How well do first-principles methods describe vaterite CaCO3 (C2/c)?

### Volume
| source | value | notes |
|---|---|---|
| measured | 12.03 Å³/atom | diffraction |
| r2SCAN | 12.51 Å³/atom | calculated |